Calculated properties

1. NbB2 in R-3m: PBEsol, quasi-harmonic to first order average linear thermal expansion coefficient at 300 K (PBEsol) 4.8 ppm/K, average αL (PBEsol, 300–1000 K) 6.4 ppm/K, GGA-PBEsol mean Grüneisen coefficient at 300 K 1.43; vs experiment: NbB2 (P6/mmm): linear thermal expansion coefficient 8 10⁻⁶/K (300 to 1300 K)
2. cristobalite-type BPO4 in I-4: PBEsol, quasi-harmonic to first order average linear thermal expansion coefficient at 300 K (PBEsol) 6.5 ppm/K, average αL (PBEsol, 300–1000 K) 8.8 ppm/K, GGA-PBEsol mean Grüneisen coefficient at 300 K 0.49, a-axis thermal expansion coefficient at 300 K (PBEsol) 10.3 ppm/K, PBEsol linear thermal expansion coefficient along the b axis at 300 K 10.3 ppm/K, αc (300 K, PBEsol) -1.1 ppm/K; vs experiment: linear thermal expansion coefficient 9 10⁻⁶/K (298 to 1273 K), linear thermal expansion coefficient 12.9 10⁻⁶/K (powder, in the basal plane, 298 to 1173 K, high-temperature X-ray diffraction), linear thermal expansion coefficient 2.1 10⁻⁶/K (powder, along c, 298 to 1173 K, high-temperature X-ray diffraction)
3. PdAs2 in Pnnm: PBEsol, quasi-harmonic to first order average linear thermal expansion coefficient at 300 K (PBEsol) 8.9 ppm/K, average αL (PBEsol, 300–1000 K) 9.5 ppm/K, GGA-PBEsol mean Grüneisen coefficient at 300 K 1.52
4. Ni3Ga4Si3 in Im-3m: PBEsol, quasi-harmonic to first order average linear thermal expansion coefficient at 300 K (PBEsol) 13.9 ppm/K, average αL (PBEsol, 300–1000 K) 14.8 ppm/K, GGA-PBEsol mean Grüneisen coefficient at 300 K 1.86, isochoric thermal pressure coefficient at 300 K calculated with the PBEsol functional 5.22 MPa/K
5. NiPb in P63/mmc: PBEsol, quasi-harmonic to first order average linear thermal expansion coefficient at 300 K (PBEsol) 14.4 ppm/K, average αL (PBEsol, 300–1000 K) 14.9 ppm/K, GGA-PBEsol mean Grüneisen coefficient at 300 K 2.01, isochoric thermal pressure coefficient at 300 K calculated with the PBEsol functional 4.43 MPa/K
6. La2ThBe3Si3 in P63/mcm: PBEsol, quasi-harmonic to first order average linear thermal expansion coefficient at 300 K (PBEsol) 7.4 ppm/K, average αL (PBEsol, 300–1000 K) 8.3 ppm/K, GGA-PBEsol mean Grüneisen coefficient at 300 K 1.11, isochoric thermal pressure coefficient at 300 K calculated with the PBEsol functional 2.06 MPa/K
7. ThRuSi3 in I4mm: PBEsol, quasi-harmonic to first order average linear thermal expansion coefficient at 300 K (PBEsol) 7.3 ppm/K, average αL (PBEsol, 300–1000 K) 7.9 ppm/K, GGA-PBEsol mean Grüneisen coefficient at 300 K 1.43, isochoric thermal pressure coefficient at 300 K calculated with the PBEsol functional 3.07 MPa/K
8. Li3In in Fm-3m: PBEsol, quasi-harmonic to first order average linear thermal expansion coefficient at 300 K (PBEsol) 34.6 ppm/K, GGA-PBEsol mean Grüneisen coefficient at 300 K 1.23, isochoric thermal pressure coefficient at 300 K calculated with the PBEsol functional 2.55 MPa/K
9. ZrPdP in Pnma: PBEsol, quasi-harmonic to first order average linear thermal expansion coefficient at 300 K (PBEsol) 10.1 ppm/K, average αL (PBEsol, 300–1000 K) 10.8 ppm/K, GGA-PBEsol mean Grüneisen coefficient at 300 K 2.24, isochoric thermal pressure coefficient at 300 K calculated with the PBEsol functional 5.57 MPa/K
10. CuZn3 in Cmcm: PBEsol, quasi-harmonic to first order average linear thermal expansion coefficient at 300 K (PBEsol) 21.0 ppm/K, GGA-PBEsol mean Grüneisen coefficient at 300 K 2.30
11. ThOsBN in P4/nmm: PBEsol, quasi-harmonic to first order average linear thermal expansion coefficient at 300 K (PBEsol) 5.7 ppm/K, average αL (PBEsol, 300–1000 K) 6.6 ppm/K, GGA-PBEsol mean Grüneisen coefficient at 300 K 1.67, isochoric thermal pressure coefficient at 300 K calculated with the PBEsol functional 4.12 MPa/K
12. NbZnSb in P4/nmm: PBEsol, quasi-harmonic to first order average linear thermal expansion coefficient at 300 K (PBEsol) 11.3 ppm/K, average αL (PBEsol, 300–1000 K) 12.0 ppm/K, GGA-PBEsol mean Grüneisen coefficient at 300 K 1.82, isochoric thermal pressure coefficient at 300 K calculated with the PBEsol functional 3.92 MPa/K
13. Sc2Ni2Sn in P4/mbm: PBEsol, quasi-harmonic to first order average linear thermal expansion coefficient at 300 K (PBEsol) 12.9 ppm/K, average αL (PBEsol, 300–1000 K) 13.5 ppm/K, GGA-PBEsol mean Grüneisen coefficient at 300 K 1.78, isochoric thermal pressure coefficient at 300 K calculated with the PBEsol functional 4.32 MPa/K
14. Hf2Zr3Ir3H in P63/mcm: PBEsol, quasi-harmonic to first order average linear thermal expansion coefficient at 300 K (PBEsol) 9.7 ppm/K, average αL (PBEsol, 300–1000 K) 10.5 ppm/K, GGA-PBEsol mean Grüneisen coefficient at 300 K 2.20, isochoric thermal pressure coefficient at 300 K calculated with the PBEsol functional 5.07 MPa/K
15. CsCl-type YTl: PBEsol, quasi-harmonic to first order average linear thermal expansion coefficient at 300 K (PBEsol) 16.1 ppm/K, average αL (PBEsol, 300–1000 K) 16.6 ppm/K, GGA-PBEsol mean Grüneisen coefficient at 300 K 1.88, isochoric thermal pressure coefficient at 300 K calculated with the PBEsol functional 2.97 MPa/K
16. LaFe4P12 in Im-3: PBEsol, quasi-harmonic to first order average linear thermal expansion coefficient at 300 K (PBEsol) 7.0 ppm/K, average αL (PBEsol, 300–1000 K) 8.2 ppm/K, GGA-PBEsol mean Grüneisen coefficient at 300 K 1.39, isochoric thermal pressure coefficient at 300 K calculated with the PBEsol functional 3.54 MPa/K
17. ordered Hf0.5Ti0.5C in R-3m: PBEsol, quasi-harmonic to first order average linear thermal expansion coefficient at 300 K (PBEsol) 5.9 ppm/K, average αL (PBEsol, 300–1000 K) 7.2 ppm/K, GGA-PBEsol mean Grüneisen coefficient at 300 K 1.62
18. AuGa in Pnma: PBEsol, quasi-harmonic to first order average linear thermal expansion coefficient at 300 K (PBEsol) 17.3 ppm/K, average αL (PBEsol, 300–1000 K) 17.7 ppm/K, GGA-PBEsol mean Grüneisen coefficient at 300 K 2.33
19. ZrSi in Fm-3m: PBEsol, quasi-harmonic to first order average linear thermal expansion coefficient at 300 K (PBEsol) 6.8 ppm/K, average αL (PBEsol, 300–1000 K) 7.6 ppm/K, GGA-PBEsol mean Grüneisen coefficient at 300 K 1.27; vs experiment: ZrSi (phase not stated): linear thermal expansion coefficient 8.3 10⁻⁶/K
20. Mn2Fe3B4 in Immm: PBEsol, quasi-harmonic to first order average linear thermal expansion coefficient at 300 K (PBEsol) 6.2 ppm/K, average αL (PBEsol, 300–1000 K) 7.8 ppm/K, GGA-PBEsol mean Grüneisen coefficient at 300 K 1.23, isochoric thermal pressure coefficient at 300 K calculated with the PBEsol functional 4.45 MPa/K
21. rock-salt ScN in Fm-3m: PBEsol, quasi-harmonic to first order average linear thermal expansion coefficient at 300 K (PBEsol) 8.1 ppm/K, average αL (PBEsol, 300–1000 K) 9.6 ppm/K, GGA-PBEsol mean Grüneisen coefficient at 300 K 1.81, isochoric thermal pressure coefficient at 300 K calculated with the PBEsol functional 5.07 MPa/K; vs experiment: linear thermal expansion coefficient 8.4 10⁻⁶/K (face-centred cubic, 293 to 1343 K)
22. Sr2TiTaO6 in I4/m: PBEsol, quasi-harmonic to first order average linear thermal expansion coefficient at 300 K (PBEsol) 10.1 ppm/K, average αL (PBEsol, 300–1000 K) 11.4 ppm/K, GGA-PBEsol mean Grüneisen coefficient at 300 K 1.94
23. Ni3Al7 in Im-3m: PBEsol, quasi-harmonic to first order average linear thermal expansion coefficient at 300 K (PBEsol) 10.6 ppm/K, average αL (PBEsol, 300–1000 K) 11.7 ppm/K, GGA-PBEsol mean Grüneisen coefficient at 300 K 1.49, isochoric thermal pressure coefficient at 300 K calculated with the PBEsol functional 3.83 MPa/K
24. NaCu4P2 in P42/mnm: PBEsol, quasi-harmonic to first order average linear thermal expansion coefficient at 300 K (PBEsol) 15.8 ppm/K, average αL (PBEsol, 300–1000 K) 16.8 ppm/K, GGA-PBEsol mean Grüneisen coefficient at 300 K 1.87, isochoric thermal pressure coefficient at 300 K calculated with the PBEsol functional 5.28 MPa/K
25. TbPdP in P63/mmc: PBEsol, quasi-harmonic to first order average linear thermal expansion coefficient at 300 K (PBEsol) 9.7 ppm/K, average αL (PBEsol, 300–1000 K) 10.3 ppm/K, GGA-PBEsol mean Grüneisen coefficient at 300 K 1.64, isochoric thermal pressure coefficient at 300 K calculated with the PBEsol functional 3.50 MPa/K
26. Pd3Tl2Te2 in R-3m: PBEsol, quasi-harmonic to first order average linear thermal expansion coefficient at 300 K (PBEsol) 20.0 ppm/K, GGA-PBEsol mean Grüneisen coefficient at 300 K 1.90
27. Mg5Ga2Pb in I4/mcm: PBEsol, quasi-harmonic to first order average linear thermal expansion coefficient at 300 K (PBEsol) 20.4 ppm/K, GGA-PBEsol mean Grüneisen coefficient at 300 K 1.33, isochoric thermal pressure coefficient at 300 K calculated with the PBEsol functional 2.44 MPa/K
28. hexagonal RhB: PBEsol, quasi-harmonic to first order average linear thermal expansion coefficient at 300 K (PBEsol) 7.5 ppm/K, average αL (PBEsol, 300–1000 K) 8.8 ppm/K, GGA-PBEsol mean Grüneisen coefficient at 300 K 1.99, isochoric thermal pressure coefficient at 300 K calculated with the PBEsol functional 6.54 MPa/K
29. LaAg(CO3)2 in R3: PBEsol, quasi-harmonic to first order average linear thermal expansion coefficient at 300 K (PBEsol) 22.9 ppm/K, GGA-PBEsol mean Grüneisen coefficient at 300 K 1.29
30. NaTbTl4Pb2 in I4/mmm: PBEsol, quasi-harmonic to first order average linear thermal expansion coefficient at 300 K (PBEsol) 24.6 ppm/K, GGA-PBEsol mean Grüneisen coefficient at 300 K 2.09, isochoric thermal pressure coefficient at 300 K calculated with the PBEsol functional 3.22 MPa/K
31. La3Th in Pm-3m: PBEsol, quasi-harmonic to first order average linear thermal expansion coefficient at 300 K (PBEsol) 8.9 ppm/K, average αL (PBEsol, 300–1000 K) 9.7 ppm/K, GGA-PBEsol mean Grüneisen coefficient at 300 K 0.68, isochoric thermal pressure coefficient at 300 K calculated with the PBEsol functional 0.90 MPa/K
32. Ti3SiC2 MAX phase: PBEsol, quasi-harmonic to first order average linear thermal expansion coefficient at 300 K (PBEsol) 6.8 ppm/K, average αL (PBEsol, 300–1000 K) 8.2 ppm/K, GGA-PBEsol mean Grüneisen coefficient at 300 K 1.50, isochoric thermal pressure coefficient at 300 K calculated with the PBEsol functional 3.93 MPa/K; vs experiment: linear thermal expansion coefficient 9.1 10⁻⁶/K (312 MAX phase, polycrystal, dilatometry)